Compound, Space group, experimental value, Method, Result
RbTl(SeO4)2, P321, -, DFT (r2SCAN), volume 16.8 Å3/atom
InC₂N₃, "P1̄, No. 2", -, DFT (r2SCAN), ion-clamped dielectric constant 5.45
Nb₃SnB₄, "P6̄m2, No. 187", -, "PET-OMAD, Reuss's bound at 300 K (on a structure that the potential relaxed and DFT didn't)", "KR (300 K, MLIP) 179 GPa"
Sr₂TlN, "Cmcm, No. 63", -, "r²SCAN, from the optical spectrum", Drude plasma energy ħω_p 2.74 eV
cubic pyrochlore yttrium pyrogermanate, -, Y2Ge2O7 (P41212): volume 13.02 Å³/atom (diffraction), DFT (r2SCAN), volume 11.1 Å3/atom
V₃N₂, "R3̄m, No. 166", -, DFT (r2SCAN), total magnetic moment per atom 0.00 μB per atom
Zr₃Te, "I4̄, No. 82", -, r²SCAN+rVV10, formation energy -0.60 eV/atom
KBa2NH2, R-3m, -, r²SCAN+rVV10, calculated density 4.09 g cm⁻³; energy relative to competing phases 18 meV per atom; cohesive energy Ec 3.06 eV/atom